Calculated properties

AlNi₂Mn (space group P4/mmm, no. 123)
functional: DFT-PBEsol
ΔEf: -0.35 eV/atom
observed: AlNi2Mn (alloy, Pm-3m): formation enthalpy -128 kJ/mol (high-temperature direct reaction calorimetry)

ordered KI₁.₅Br₀.₅ (space group C2/m, no. 12)
functional: PBEsol+D3(BJ)
computed band gap Eg: 1.69 eV

SiHI₃ (space group P6₃, no. 173), pressure: 2 GPa
functional: HSE06+D3
computed direct gap Eg,dir: 4.273 eV

fluorite-type PtSn2 (space group Fm-3m), +1.5% biaxial strain in the (111) plane
functional: r2SCAN+SOC
average DOS within approximately ±0.2 eV of the Fermi level: 0.329 states/eV per atom
average band velocity magnitude at EF: 8.349 10⁵ m/s
strain-induced change in total energy: 4.109 meV per atom
average in-plane stress (tensile positive): 1.955 GPa

PdZrGe (space group P6̄m2, no. 187)
functional: DFT-HSE06
bulk elastic modulus: 156 GPa

L12 Ru₃Nb
functional: SCAN
average DOS within approximately ±0.2 eV of the Fermi level: 1.077 states/eV per atom
average band velocity magnitude at EF: 4.878 10⁵ m/s

Au8In2SnPbSb4 (space group Cmmm)
functional: HSEsol
average DOS within approximately ±0.4 eV of the Fermi level: 0.371 states/eV per atom

Co2Rh3NiAl6 (space group Pm)
functional: PET-OMat-S (machine-learned potential)
lowest zone-center optical phonon frequency (negative if imaginary): 112.4 1/cm

CaGeSeO₆ (space group P312, no. 149)
functional: DFT-PBEsol
conduction-band effective mass: 0.56 m0

Ga₄ZnLiCo₆ (space group I4/mmm, no. 139), +0.5% equibiaxial strain in (100)
functional: DFT-r2SCAN
average DOS within approximately ±0.4 eV of the Fermi level: 0.652 states/eV per atom
strain-induced change in total energy: 0.639 meV per atom
average in-plane stress (tensile positive): 1.748 GPa

InCuPdTa (space group F4̄3m, no. 216)
functional: vdW-DF-cx
average volume per atom: 16.1 Å^3/atom

Ti₃TaP₂ (space group I4mm, no. 107)
functional: DFT-HSE06
computed band gap Eg: 0.00 eV

Cu3In2Sn (space group Amm2)
functional: DFT-r2SCAN
ΔEf: 0.16 eV/atom

MgZrRuRh (space group F-43m)
functional: DFT-HSE06
average DOS within approximately ±0.4 eV of the Fermi level: 0.426 states/eV per atom

C₁₂H₁₆NiO₂S₈ (space group P1̄, no. 2)
functional: r2SCAN+D3(BJ)
remark: doubtful
hole effective mass (harmonic mean over directions): 1.619 m0

PtLaIn₂ (space group Cmcm, no. 63)
functional: DFT-HSE06
average DOS within approximately ±0.2 eV of the Fermi level: 0.464 states/eV per atom

ScAsSb (space group P4/nmm, no. 129)
functional: DFT (LDA)
remark: doubtful: it includes the strain energy of another functional's geometry
ΔEf: -0.62 eV/atom

Ag₂AuPt (space group R3̄m, no. 166), -1.2% axial strain in the [0001] direction
functional: PET-MAD-S 1.6 (machine-learned potential)
average volume per atom: 16.7 Å^3/atom

Bi₂Sr₂S₇ (space group Imma, no. 74)
functional: DFT-PBEsol
average DOS within approximately ±0.4 eV of the Fermi level: 0.252 states/eV per atom

Lu3InC (space group Pm-3m)
functional: DFT-PBEsol
average volume per atom: 21.0 Å^3/atom

MnCoPd2Ni2 (space group P2/m), -1.5% uniaxial strain along [010]
functional: DFT-r2SCAN
average DOS within approximately ±0.2 eV of the Fermi level: 0.616 states/eV per atom
spin polarisation near the Fermi level: -51.59 %
largest local magnetic moment (spin contribution): 3.734 Bohr magnetons
strain-induced change in total energy: 1.476 meV per atom
applied uniaxial stress (σ > 0 for tension): -2.749 GPa

Si₆C₅Sn (space group P3m1, no. 156)
functional: HSEsol
average DOS within approximately ±0.4 eV of the Fermi level: 0.177 states/eV per atom

Au₂In₃Cu₂ (space group C2/m, no. 12)
functional: DFT-PBEsol
lowest zone-center optical phonon frequency (negative if imaginary): 49.41 1/cm

Al₄InN₂P₃ (space group R3m, no. 160), +1% equibiaxial strain in (0001)
functional: B1WC
computed band gap Eg: 0.73 eV

FeIr2Zn (space group P4/mmm), +1% biaxial strain in the (001) plane
functional: DFT-PBEsol
remark: doubtful
E_MAE (easy axis > 0): -0.125 meV per atom
magnetocrystalline anisotropy energy density (positive for an easy axis): -1.519 MJ/m³

Mn₄Ca₄P₄CN₃ (space group I4mm, no. 107)
functional: DFT-r2SCAN
average DOS within approximately ±0.4 eV of the Fermi level: 0.340 states/eV per atom
spin polarisation near the Fermi level: -1.54 %
largest local magnetic moment (spin contribution): 1.824 Bohr magnetons

Ti₂SiGeO₈ (space group I4̄m2, no. 119), at the lattice parameters of Zr₂SiGeO₈
functional: DFT-r2SCAN
remark: doubtful
conduction-band effective mass: 4.27 m0

SnBa (space group P6₃/mmc, no. 194), at the lattice parameters of BaBi
functional: optPBE-vdW
remark: doubtful
average DOS within approximately ±0.2 eV of the Fermi level: 1.765 states/eV per atom

PdTiGe (space group P6̄2m, no. 189), +1% axial strain in the [11̄00] direction
functional: DFT-HSE06
average volume per atom: 15.5 Å^3/atom
observed: unstrained PdTiGe (P-62m): volume 15.52 Å³/atom (293 K, diffraction)

PdSiSe3 (space group C2/m), -1% uniaxial strain along [100]
functional: r2SCAN+rVV10
average volume per atom: 23.8 Å^3/atom

CdGeTeO₆ (space group P3̄1m, no. 162), -1.5% equibiaxial strain in (0001)
functional: r2SCAN+D3(BJ)
remark: doubtful
average DOS within approximately ±0.4 eV of the Fermi level: 0.518 states/eV per atom

Zr₂SrBaO₆ (space group Imm2, no. 44), +1% axial strain in the [100] direction
functional: DFT-r2SCAN
computed direct gap Eg,dir: 4.059 eV